First-principles data

We ran PET-OMat-S (machine-learned potential) on gallium(III) arsenide [Pa-3, #205] (fixed InAs cell) and found that its polycrystalline longitudinal sound velocity is 3.298 km s⁻¹, its polycrystalline shear wave velocity is 2.318 km s⁻¹ and its elastic Debye temperature θ_D is 249.8 K. As measured, unstrained GaAs (F-43m) has a longitudinal speed of sound of 5.24 km/s and a transverse speed of sound of 3.35 km/s (300 K). As measured, unstrained GaAs (zinc blende, F-43m) has a Debye temperature of 348 K (from elastic constants).

We ran DFT-PBE on ilmenite-type manganese metastannate (under biaxial strain of +1.5% in the (0001) plane) and found that its a-axis length is 5.500 Å, its unit-cell parameter c is 14.43 Å, its density is 5.840 g cm⁻³, its avg. NN distance r_NN is 2.100 Å, its minimum first-shell coordination distance d_min of Sn is 2.091 Å and its largest Sn–ligand distance in the first coordination shell is 2.167 Å. Experiment gives unstrained MnSnO3 (R-3) a = 5.359, c = 14.505 Å (diffraction).

When macedonite (PTO) (uniaxially strained by +1.6% along [110]) is calculated with TPSS, the calculated smallest valence-to-conduction band gap at the same k-point is 2.060 eV.

When strontium aluminum niobate [P4/mmm, #123] (under biaxial strain of -1% in the (100) plane) is calculated with DFT (r2SCAN), the unit-cell parameter c is 7.713 Å, the density is 5.473 g cm⁻³, the avg. NN distance r_NN is 2.067 Å, the minimum first-shell coordination distance d_min of O is 1.914 Å, the largest O–ligand distance in the first coordination shell is 1.977 Å and the ε_⊥ (normal to the (100) plane) is 0.585 %.

We ran r2SCAN+rVV10 on BiSbSe3 [C2/m, #12] (remark: doubtful: it includes the strain energy of another functional's geometry) and found that its formation energy per atom is -0.32 eV per atom.

When InAu2Sb3 [Imm2, #44] is calculated with revPBE+D3(BJ), the DOS near E_F (about ±0.2 eV) is 0.438 states/eV per atom.

When Y2Sc3BN6 [P3m1] is calculated with DFT-PBEsol, the density is 5.028 g cm⁻³, the avg. NN distance r_NN is 2.208 Å, the a-axis length is 3.197 Å, the unit-cell parameter c is 15.20 Å and the average B-site bond length (6 nearest neighbors) is 2.059 Å.

When Pt4IrAl3 [P3m1, #156] is calculated with MACE-MPA-0 (machine-learned potential), the polycrystalline shear modulus in the Voigt-Reuss-Hill approximation is 60.78 GPa, the polycrystalline Young's modulus (Hill) is 165.3 GPa, the elastic stiffness coefficient c11 is 253.5 GPa, the elastic stiffness coefficient c12 is 154.0 GPa, the elastic stiffness coefficient c13 is 151.5 GPa and the elastic stiffness coefficient c33 is 366.8 GPa.

When HfTi3N4 [Cmmm, #65] (under biaxial strain of +1% in the (100) plane) is calculated with PET-OMat-S (machine-learned potential), the energy relative to the unstrained structure is 3.068 meV atom⁻¹ and the average of the two in-plane principal stresses (tension taken as positive) is 4.768 GPa.

When In5N2As3 [C2, #5] (-1.5% biaxial (001) strain at constant perpendicular cell length) is calculated with DFT (LDA), the calculated band gap is 0.00 eV.

When AlB5N6 [Cm, #8] (at a pressure of 4 GPa) is calculated with DFT (LDA), the largest N–ligand distance in the first coordination shell is 1.810 Å and the relative volume change is -1.115 %.

When ScInN2 [C2/m, #12] is calculated with DFT-PBEsol, the total (electronic + ionic) dielectric constant is 46.8.